{"formula": "Zn2SSe", "sg": "P-4m2", "xc": "PET-OMat-S+D3(BJ) (machine-learned potential)", "volume per atom [A^3/atom]": 21}
{"formula": "CoNi3Sn4 intermetallic", "sg": "R3", "xc": "PET-OMat-S (machine-learned potential)", "volume per atom [A^3/atom]": 16}
{"formula": "LaSb2As3", "sg": "P-6m2", "case": "(10-10) in-plane biaxial strain of -0.75%", "xc": "DFT (PBE)", "volume per atom [A^3/atom]": 27}
{"formula": "berndtite (SnS2)", "sg": "P-3m1", "case": "(0001) in-plane biaxial strain of -0.5%", "xc": "vdW-DF-cx", "volume per atom [A^3/atom]": 23}
{"formula": "magnesium zinc oxide MgZnO2", "sg": "P3m1", "xc": "rSCAN", "volume per atom [A^3/atom]": 12}
{"formula": "Hf3ZrO8", "sg": "Amm2", "case": "+1% uniaxial strain along [001]", "xc": "DFT (r2SCAN)", "volume per atom [A^3/atom]": 11}
{"formula": "TiPtSi", "sg": "F-43m", "xc": "DFT (r2SCAN)", "volume per atom [A^3/atom]": 17}
{"formula": "tungsten rhenium sulfide W3ReS8", "sg": "Pmm2", "case": "+2.4% [001] uniaxial strain", "xc": "GFN1-xTB (tight binding)", "remark": "doubtful: it relaxed to a cell whose proportions differ from the given one's by over 8%", "volume per atom [A^3/atom]": 17}
{"formula": "W3MoS5Se3", "sg": "Pm", "case": "at 4 GPa", "xc": "rev-vdW-DF2", "volume per atom [A^3/atom]": 18}
{"formula": "Ga3AsSb2", "sg": "I-4m2", "xc": "DFT (LDA)", "volume per atom [A^3/atom]": 26}
{"formula": "AlB2N3", "sg": "P3m1", "xc": "PET-OMat-S (machine-learned potential)", "volume per atom [A^3/atom]": 8}
{"formula": "In5PAs4", "sg": "R3m", "xc": "GFN1-xTB (tight binding)", "volume per atom [A^3/atom]": 28}
{"formula": "PdNi3Ge2Si2", "sg": "Pm", "xc": "MACE-MPA-0 (machine-learned potential)", "volume per atom [A^3/atom]": 14}
{"formula": "FeCo3 intermetallic", "sg": "Pm-3m", "xc": "DFT (PBEsol)", "volume per atom [A^3/atom]": 11}
{"formula": "L11 PtCo", "xc": "WC", "volume per atom [A^3/atom]": 13, "lab value": "PtCo (P4/mmm): volume 13.34 Å³/atom (diffraction)"}
{"formula": "GeSc2SeTe3", "sg": "Imm2", "case": "pressure: 3 GPa", "xc": "DFT (PBEsol)", "volume per atom [A^3/atom]": 25}